{"compound": "Ga3SbNAs3", "space_group": "Pmm2", "method": "r²SCAN+SOC", "mean atomic volume [A^3/atom]": 21}
{"compound": "tetragonal Ti₂Pt", "space_group": "I4/mmm, #139", "method": "BEEF-vdW", "formation enthalpy [eV atom⁻¹]": -0.7}
{"compound": "AlSnTe3", "space_group": "P-31m", "method": "r²SCAN+rVV10", "directional harmonic mean hole mass ⟨1/m_h*⟩⁻¹ [m_0]": 0.529}
{"compound": "rhombohedral silver arsenate (Ag₃AsO₄)", "space_group": "R3c, #161", "method": "RS-DDH", "calculated min. direct gap [eV]": 1.955, "lab value": "Ag3AsO4 (P-43n): band gap 1.55 eV (powder, diffuse reflectance)"}
{"compound": "SnGeHgO2Cl2", "space_group": "Cm", "method": "DD-r²SCANH", "calculated min. direct gap [eV]": 3.832}
{"compound": "rhombohedral Re₂GaC", "space_group": "R3m, #160", "method": "HSE", "mean atomic volume [A^3/atom]": 12}
{"compound": "rhombohedral calcium cyanamide (CaCN₂)", "space_group": "R3̄m, #166", "method": "r²SCAN", "a-axis length [angstrom]": 3.689, "c [angstrom]": 14.83, "ρ_calc [g/cm^3]": 2.284, "mean nearest-neighbor separation [angstrom]": 1.539, "average nearest-neighbor distance around Ca (CN = 6) [angstrom]": 2.465, "lab value": "a = 3.701, c = 14.714 Å (diffraction), density 2.29 g/cm³ (given as specific gravity)"}
{"compound": "orthorhombic LaNi₂PO", "space_group": "Cmcm, #63", "method": "AM05", "density of states within about 0.2 eV of the Fermi energy [states/eV per atom]": 0.469}
{"compound": "Fe2SnGe", "space_group": "P4/mmm", "method": "r²SCAN", "K_0 [GPa]": 181}
{"compound": "cubic Ba₂SnBiO₆", "space_group": "Fm3̄m, #225", "method": "GGA-PBEsol", "lowest q = 0 optical phonon frequency ν_opt (minus sign if imaginary) [cm^-1]": -102.1}
{"compound": "hexagonal Pd₂CdZn₆", "space_group": "P6̄2m, #189", "method": "vdW-DF3-opt2", "mean atomic volume [A^3/atom]": 15}
{"compound": "trigonal InB₅P₄As₂", "space_group": "P3m1, #156", "method": "PET-OMat-S (machine-learned potential)", "remark": "doubtful: the cell is unstable against strain in DFT", "stiffness matrix element C44 [GPa]": 2.82, "ν_H": 0.333}
{"compound": "monoclinic Ag₂Al₂SO₃", "space_group": "Pc, #7", "method": "GGA-PBEsol", "mean atomic volume [A^3/atom]": 14}
{"compound": "monoclinic Mg₂Zn₃Se₃Te₂", "space_group": "Cm, #8", "method": "HSE", "calculated band gap [eV]": 2.4}
{"compound": "monoclinic Pb₇S₂Se₂Te₃", "space_group": "C2/m, #12", "method": "LDA", "mean atomic volume [A^3/atom]": 29}
{"compound": "tetragonal NiCu₄", "space_group": "I4/m, #87", "system": "+2.4% biaxial strain in the (001) plane, other dimensions held", "method": "r²SCAN", "lowest q = 0 optical phonon frequency ν_opt (minus sign if imaginary) [cm^-1]": 151.2}
{"compound": "rhombohedral ScIn₂AlN₄", "space_group": "R3̄m, #166", "system": "+3.6% biaxial strain in the (0001) plane, other dimensions held", "method": "HSE", "calculated min. direct gap [eV]": 2.515}
{"compound": "cubic HgPt₃Al₈", "space_group": "Pm3̄m, #221", "method": "rev-vdW-DF2", "lowest q = 0 optical phonon frequency ν_opt (minus sign if imaginary) [cm^-1]": 87.01}
{"compound": "CsNaAsH", "space_group": "P3m1", "method": "RPA@r²SCAN", "formation enthalpy [eV atom⁻¹]": -0.5}
{"compound": "tetragonal Pb₃S₂Se", "space_group": "I4/mmm, #139", "method": "WC", "effective mass of electrons [m_0]": 0.13}
{"compound": "tetragonal TaCo₂B₂", "space_group": "I4/mmm, #139", "method": "HSE", "stiffness matrix element C33 [GPa]": 587.9, "stiffness matrix element C44 [GPa]": 236.4, "ν_H": 0.226, "longitudinal acoustic velocity (polycrystalline average) [km s⁻¹]": 7.348, "S-wave velocity of the polycrystalline material [km s⁻¹]": 4.370, "Debye temperature from elastic constants [K]": 682.8}
{"compound": "hexagonal gadolinium oxide", "system": "+3.38% shear strain between [1-100] and [0001]", "method": "HSE", "magnetic moment [μB/atom]": 2.8}
{"compound": "Ca2SeS2", "space_group": "C2/m", "method": "LDA", "mean atomic volume [A^3/atom]": 22}
{"compound": "tetragonal PbMg₄SeTe₄", "space_group": "I4/mmm, #139", "system": "at 2 GPa", "method": "r²SCAN", "remark": "without LO-TO splitting", "highest phonon wavenumber at q = 0 (without LO–TO splitting) [cm^-1]": 229}